First-principles data

crystal  space group  case  theory  result  experimental value
K3AuO  Pm-3m  -  r2SCAN  unit-cell edge length a 5.229 angstrom; mass density 3.837 g/cm3; ⟨dNN⟩ 2.831 angstrom  a = 5.24 Å (X-ray diffraction)
MgBe2N2  #164  -0.5% axial strain in the [0001] direction  PBEsol  unit-cell edge length a 2.951 angstrom; length of lattice vector c 5.055 angstrom; mass density 3.063 g/cm3; ⟨dNN⟩ 1.857 angstrom; shortest Be–X distance (X in the first shell) 1.770 angstrom; longest Be–X distance (X = first-shell neighbor) 1.783 angstrom  unstrained MgBe2N2 (P-3m1): a = 2.955, c = 5.088 Å (diffraction)
L10 PdZn  -  -  PBEsol  unit-cell edge length a 2.865 angstrom; length of lattice vector c 3.339 angstrom; mass density 10.41 g/cm3; ⟨dNN⟩ 2.625 angstrom  a = 2.899, c = 3.346 Å (diffraction)
TiCoCu2  #99  -  PBEsol  unit-cell edge length a 3.037 angstrom; length of lattice vector c 5.245 angstrom; mass density 8.027 g/cm3; ⟨dNN⟩ 2.449 angstrom  -
GeC  #166  -2.4% (0001) biaxial strain  PBEsol  unit-cell edge length a 3.143 angstrom; length of lattice vector c 16.45 angstrom; mass density 5.993 g/cm3; ⟨dNN⟩ 1.758 angstrom; shortest Ge–X distance (X in the first shell) 1.960 angstrom; longest Ge–X distance (X = first-shell neighbor) 1.960 angstrom  -
3R-CuInO2  -  external pressure of 6 GPa  PBEsol  unit-cell edge length a 3.230 angstrom; length of lattice vector c 17.22 angstrom; mass density 6.734 g/cm3; ⟨dNN⟩ 1.891 angstrom; shortest In–X distance (X in the first shell) 2.147 angstrom; longest In–X distance (X = first-shell neighbor) 2.147 angstrom  CuInO2 (delafossite, R-3m) at ambient pressure: a = 3.292, c = 17.388 Å
Ru2PtNi  #187  -  PBEsol  unit-cell edge length a 2.686 angstrom; length of lattice vector c 8.427 angstrom; mass density 14.38 g/cm3; ⟨dNN⟩ 2.563 angstrom  -
rock-salt ZrC  -  -  PBEsol  unit-cell edge length a 4.669 angstrom; mass density 6.738 g/cm3; ⟨dNN⟩ 2.334 angstrom; average distance from C to its 6 nearest neighbors 2.334 angstrom  a = 4.698 Å (face-centred cubic), density = 6.44 g/cm³
rhombohedral Sb  R-3m  -0.5% uniaxial strain along [1-100]  PBEsol  unit-cell edge length a 4.306 angstrom; length of lattice vector c 11.09 angstrom; mass density 6.792 g/cm3; ⟨dNN⟩ 2.919 angstrom; shortest Sb–X distance (X in the first shell) 2.919 angstrom; longest Sb–X distance (X = first-shell neighbor) 3.301 angstrom  unstrained Sb (R-3m): density = 6.69 g/cm³ (300 K); unstrained Sb (rhombohedral, R-3m): a = 4.308 Å (hexagonal axes)
cristobalite-type BAsO4  -  +0.5% (001) biaxial strain  r2SCAN  unit-cell edge length a 4.518 angstrom; length of lattice vector c 6.796 angstrom; mass density 3.585 g/cm3; ⟨dNN⟩ 1.508 angstrom; shortest B–X distance (X in the first shell) 1.471 angstrom; longest B–X distance (X = first-shell neighbor) 1.471 angstrom  unstrained BAsO4 (tetragonal, I-4): a = 4.467, c = 6.79 Å, density = 3.64 g/cm³ (298 K)
ordered ZnS0.5Te0.5  #160  +0.75% (0001) biaxial strain  PBEsol  unit-cell edge length a 4.074 angstrom; length of lattice vector c 19.76 angstrom; mass density 5.093 g/cm3; ⟨dNN⟩ 2.404 angstrom; shortest S–X distance (X in the first shell) 2.308 angstrom; longest S–X distance (X = first-shell neighbor) 2.435 angstrom  -
Ti  P6/mmm  -0.5% biaxial strain in the (0001) plane  PBEsol  unit-cell edge length a 4.492 angstrom; length of lattice vector c 2.806 angstrom; mass density 4.863 g/cm3; ⟨dNN⟩ 2.664 angstrom; shortest Ti–X distance (X in the first shell) 2.593 angstrom; longest Ti–X distance (X = first-shell neighbor) 2.949 angstrom  unstrained Ti (P63/mmc): density = 4.49 g/cm³ (given as specific gravity); unstrained Ti (ω, hexagonal, P6/mmm): a = 4.625, c = 2.813 Å (298 K)
zinc-blende GaSb  F-43m  -  PBEsol  unit-cell edge length a 6.107 angstrom; mass density 5.583 g/cm3; ⟨dNN⟩ 2.645 angstrom; shortest Ga–X distance (X in the first shell) 2.645 angstrom; longest Ga–X distance (X = first-shell neighbor) 2.645 angstrom  a = 6.095 Å (zincblende, 77 K), density = 5.619 g/cm³ (sphalerite)
K  Fm-3m  -  PBEsol  unit-cell edge length a 6.576 angstrom; mass density 0.913 g/cm3; ⟨dNN⟩ 4.650 angstrom  K (cubic, Im-3m): density = 0.87 g/cm³
GaBP2  #115  -1.5% (001) biaxial strain  PBEsol  unit-cell edge length a 3.418 angstrom; length of lattice vector c 5.181 angstrom; mass density 3.908 g/cm3; ⟨dNN⟩ 2.086 angstrom; shortest P–X distance (X in the first shell) 2.021 angstrom; longest P–X distance (X = first-shell neighbor) 2.282 angstrom  -
BeZnS2  #160  +0.5% axial strain in the [0001] direction  PBEsol  unit-cell edge length a 3.603 angstrom; length of lattice vector c 17.85 angstrom; mass density 3.437 g/cm3; ⟨dNN⟩ 2.155 angstrom; shortest Be–X distance (X in the first shell) 2.085 angstrom; longest Be–X distance (X = first-shell neighbor) 2.177 angstrom  -